DFT results

| formula | symmetry | functional | heat of formation [eV atom⁻¹] | observed |
|---|---|---|---|---|
| Co3(C2O4)(SeO3)2 | C2/m | r2SCAN+U | -1.2 | - |
| monoclinic Rh4Pd2Hg7Pb5 | Cm | r2SCAN+rVV10 | -0.1 | - |
| monoclinic Rb2Fe4Se3S3 | Pm | hybrid DFT (HSE06) | -0.9 | - |
| tetragonal LiIn2PS2 | I-4m2 | r2SCAN+rVV10 | -0.9 | - |
| orthorhombic KNbO3 | Amm2 | r2SCAN+rVV10 | -2.8 | formation enthalpy -1336 kJ/mol (orthorhombic perovskite, powder, 298 K, oxide melt solution calorimetry with thermochemical cycle) |
| orthorhombic MgMnO2(OH)2 | Fdd2 | PBE+U | -1.8 | - |
| rhombohedral GaS | R-3m | r2SCAN+rVV10 | -0.8 | GaS (P63/mmc): formation enthalpy -210 kJ/mol (298 K) |
| tetragonal LaIrPtSi2 | I4mm | DFT (r2SCAN) | -1.0 | - |
| rhombohedral Rb2Mn2O3(SeO3)2 | R3m | PBE+U | -1.6 | - |
| tetragonal LaPt2Si2 | I4/mmm | DFT (PBE) | -1.1 | - |
| tetragonal Fe3GaN4 | I-42m | DFT (r2SCAN) | -0.2 | - |
| tetragonal MnF4 | I4/mmm | r2SCAN+U | -2.3 | MnF4 (phase not stated): formation enthalpy -2.297 eV/atom (298 K) |
| triclinic CuCr2O4(SO4)2 | P-1 | DFT (r2SCAN) | -1.5 | - |
| monoclinic NiVOF5 | Pc | r2SCAN+U+rVV10 | -2.5 | - |
| hexagonal PdSn | P-6m2 | DFT (r2SCAN) | -0.4 | - |
| monoclinic CaSbO2Br | P21/m | r2SCANh | -2.2 | - |
| monoclinic RbAuF4 | C2/m | DFT (r2SCAN) | -1.9 | - |
| cubic KTaO3 | - | DFT (PBE) | -2.7 | formation enthalpy -1408 kJ/mol (perovskite, powder, calorimetry) |
| monoclinic KTl4AgS3 | Cm | r2SCAN+rVV10 | -0.5 | - |
| orthorhombic Sn3Br2Cl4 | Pnma | optB86b-vdW | -1.1 | - |
| monoclinic FeMoO4·H2O | C2/c | r2SCAN+U | -1.6 | - |
| monoclinic LiMnO2 | C2 | DFT (r2SCAN) | -2.2 | LiMnO2 (Pmmn): formation enthalpy -839.4 kJ/mol (powder, 300 K) |
| tetragonal BeB2O4 | I-42d | hybrid DFT (HSE06) | -2.5 | - |
| trigonal KAlH4 | P3221 | DFT (r2SCAN) | -0.2 | KAlH4 (Pnma): formation enthalpy -183.7 kJ/mol (single crystal, 298 K) |
| CuZn2(AsO4)2 | P-1 | DFT (PBE) | -1.2 | - |
| tetragonal CoOsO4 | I-4 | DFT (PBE) | -0.8 | - |
| triclinic La2Pt3Si | P-1 | DFT (r2SCAN) | -1.2 | - |
| Ag3BiS3 | R-3 | r2SCAN+D4 | -0.1 | - |
| rhombohedral Rh3InPbS2 | R-3m | DFT (r2SCAN) | -0.6 | - |
| BaCo2Si2 | I4/mmm | DFT (r2SCAN) | -0.4 | - |
| Fe13Mo3O24 | P-3m1 | r2SCAN+U | -1.7 | - |
| orthorhombic FeNbCl8 | Cmcm | r2SCAN+U+rVV10 | -1.3 | - |